Compound; Symmetry; System; measured; Functional; Remark; Result
h-scandium mononitride; -; -; ScN (Fm-3m): highest zone-centre phonon = 340.7 cm⁻¹ (film, spectroscopic ellipsometry); PBEsol; without LO-TO splitting; highest zone-center phonon frequency 503 cm-1
GeSi7; P-4m2; -3% biaxial strain in the (001) plane; -; PBE; without LO-TO splitting; highest zone-center phonon frequency 516 cm-1
SrAuBi; P63/mmc; +0.5% biaxial strain in the (10-10) plane; unstrained SrAuBi (P63/mmc): volume = 28.80 Å³/atom (diffraction); PBE; -; volume 31 Å³/atom
boron nitride; -; sheet, +1% biaxial strain in its plane; -; LDA; without LO-TO splitting; highest zone-center phonon frequency 1340 cm-1
filled skutterudite GdFe4P12; -; -; -; PBE+U; -; formation energy -0.6 eV/atom
GeSi5C5Sn; R3; -; -; HSE06@PBE; -; calculated smallest direct gap 3.024 eV
bismuth aluminum oxide (BiAlO3); R-3c; -; BiAlO3 (perovskite, R3c): density = 8.201 g/cm³ (from unit-cell volume); PBE; -; "density 8.518 g/cm³; mean distance to the nearest neighbour 2.024 Å; lattice constant a 5.415 Å; lattice constant c 13.08 Å; mean distance from the Bi site to its 12 nearest neighbours 2.704 Å"
nickel; Fm-3m; -; C12 = 147.3 GPa (cubic, single crystal, 298 K), C44 = 125 GPa (fcc), ordered moment = 0.62 μB (for Ni, neutron scattering), Poisson's ratio = 0.31 (293 K), longitudinal speed of sound = 5.6 km/s (approximate), transverse speed of sound = 2.96 km/s (polycrystal, 293 K); PBEsol; -; "elastic constant C12 183.7 GPa; elastic constant C44 154.5 GPa; largest spin moment on one atom 0.659 μB; Poisson's ratio (Hill average) 0.291; longitudinal speed of sound in a polycrystal 6.340 km/s; transverse speed of sound in a polycrystal 3.443 km/s"